Computed values

* zinc-blende aluminum phosphide, (110) biaxial strain, ε = +1.6%: PET-OMAD-S (machine-learned potential) strain energy 5.363 meV/atom, average in-plane normal stress (+ tensile, − compressive) 2.586 GPa
* antifluorite sodium selenide [Fm-3m]: DFT-LDA ν_H 0.258, polycrystalline P-wave velocity 4.252 km s⁻¹, aggregate shear-wave velocity V_S 2.429 km s⁻¹, Debye temperature (elastic) 276.6 K
* KAs4O6Br [P6/mmm]: r2SCAN meta-GGA theoretical E_gap 3.5 eV
* CuRuWTi [P4mm]: r2SCAN meta-GGA mean atomic volume 14 Å³ per atom
* zinc-blende ZnTe, (001) biaxial strain, ε = -2.4%: HSE06 hybrid DFT theoretical lowest direct bandgap 2.280 eV; vs measured: unstrained ZnTe (cubic, F-43m): band gap = 2.25 eV (300 K)
* beryllium [P6_3/mmc], at a pressure of 5 GPa: r2SCAN meta-GGA lowest optical phonon frequency at Γ (imaginary shown as negative) 487.5 1/cm, ρ_ph(300 K) along c 3.487 micro-ohm cm, dimensionless electron–phonon coupling λ_el-ph 0.158, mean free path l_e of conduction electrons at 300 K 76.18 nm; vs measured: Be (P63/mmc) at ambient pressure: electron–phonon coupling constant = 0.24 (empirical value); Be (hcp, P63/mmc) at ambient pressure: resistivity = 4.3 μΩ cm (along c, 293 K)
* cubic antiperovskite K3OI: GGA-PBEsol theoretical E_gap 1.1 eV
* SnNi2Ag [Fm-3m]: DFT-LDA single-crystal elastic constant C44 86.85 GPa, ν_H 0.402
* vanadium nitride [P-6m2], using the TaN cell parameters: GGA-PBE (remark: doubtful) average DOS within approximately ±0.2 eV of the Fermi level 0.197 states/eV per atom
* dolomite CaMgC2O6 [R-3], at 4 GPa: GGA-PBEsol single-crystal elastic constant C33 126.8 GPa, single-crystal elastic constant C44 46.54 GPa, ν_H 0.313, polycrystalline P-wave velocity 7.769 km s⁻¹, aggregate shear-wave velocity V_S 4.050 km s⁻¹, Debye temperature (elastic) 621.9 K; vs measured: CaMgC2O6 (R-3) at ambient pressure: C33 = 112.8 GPa (ultrasonic), Debye temperature = 602.5 K (single crystal, 298 K, from elastic constants, Hill average from single-crystal elastic constants, ultrasonic pulse); CaMgC2O6 (dolomite, R-3) at ambient pressure: C44 = 39.8 GPa (298 K), longitudinal speed of sound = 6.93 km/s, transverse speed of sound = 4.16 km/s (isotropic polycrystal average); CaMgC2O6 (trigonal, R-3) at ambient pressure: Poisson's ratio = 0.292 (298 K, Hill average of single-crystal stiffnesses, ultrasonic pulse)
* CsSnP [P4/nmm]: MACE-MPA-0 (machine-learned potential) mean atomic volume 44 Å³ per atom
* hexagonal hafnium diboride, at a pressure of 5 GPa: PET-OMAD-S (machine-learned potential) (remark: without LO-TO splitting) highest-frequency Γ mode without LO–TO splitting 786 1/cm
* B2 ZnSc: GGA-PBEsol mean atomic volume 18 Å³ per atom; vs measured: volume = 18.80 Å³/atom (diffraction)
* zinc-blende AlAs [F-43m], -0.8% biaxial strain in the (111) plane: GGA-PBEsol electron band mass 0.31 m_e; vs measured: unstrained AlAs (zincblende, F-43m): electron mass = 0.35 m_e (300 K)
* Nb2TaCN2 [P-6m2]: GGA-PBEsol lattice parameter a 2.962 Å, lattice constant c 8.561 Å, mass per unit volume 10.38 g/cm3, ⟨d_NN⟩ 2.211 Å
* rock-salt KBr [Fm-3m]: GGA-PBEsol mean atomic volume 35 Å³ per atom; vs measured: volume = 35.94 Å³/atom (diffraction)
* CuAlIrRu [P3m1]: GGA-PBEsol direction-averaged resistivity scaling figure of merit (ρ_0λ) 10.12 10⁻¹⁶ Ω m², in-plane ρ_0 × λ (⊥ c) 9.412 10⁻¹⁶ Ω m², ρλ figure of merit for c-axis transport 11.93 10⁻¹⁶ Ω m², ν_H 0.290, polycrystalline P-wave velocity 5.578 km s⁻¹, aggregate shear-wave velocity V_S 3.032 km s⁻¹
* fcc scandium dihydride: GGA-PBE average DOS within approximately ±0.2 eV of the Fermi level 0.242 states/eV per atom, average electron speed at the Fermi level 5.479 10⁵ m/s
* CoPtO2 [R-3m]: GGA-PBEsol (remark: doubtful) electron-phonon resistivity at 300 K 4 micro-ohm cm; vs measured: resistivity = 1.82 μΩ cm (in the basal plane, 295 K, ion-beam-patterned bars)
* TiAgRhRu [F-43m]: GGA-PBE theoretical E_gap 0.0 eV
* TaMoCS [P3m1]: GGA-PBEsol average DOS within approximately ±0.2 eV of the Fermi level 0.433 states/eV per atom, average electron speed at the Fermi level 5.204 10⁵ m/s, Hill-averaged shear modulus G_H 169.9 GPa, E_VRH 417.9 GPa, single-crystal elastic constant C11 430.5 GPa, single-crystal elastic constant C12 151.4 GPa
* barium [Im-3m], -1.2% uniaxial strain parallel to [111]: DFT-LDA theoretical E_gap 0.0 eV; vs measured: unstrained Ba (Im-3m): band gap = 0 eV (a metal, no gap)
* anatase titanium dioxide, at a pressure of 2.5 GPa: PET-OMAD-S (machine-learned potential) single-crystal elastic constant C44 39.29 GPa, ν_H 0.372, polycrystalline P-wave velocity 8.308 km s⁻¹, aggregate shear-wave velocity V_S 3.753 km s⁻¹, Debye temperature (elastic) 564.1 K; vs measured: TiO2 (P42/mnm) at ambient pressure: Debye temperature = 781 K (from elastic constants, from Voigt-Reuss-Hill speeds of measured elastic constants); TiO2 (phase not stated) at ambient pressure: Poisson's ratio = 0.28 (polycrystal, 298 K), longitudinal speed of sound = 9.15 km/s (298 K); TiO2 (rutile, P42/mnm) at ambient pressure: transverse speed of sound = 5.04 km/s
* 1T-lithium titanium disulfide [P-3m1]: GGA-PBEsol formation enthalpy -1.5 eV per atom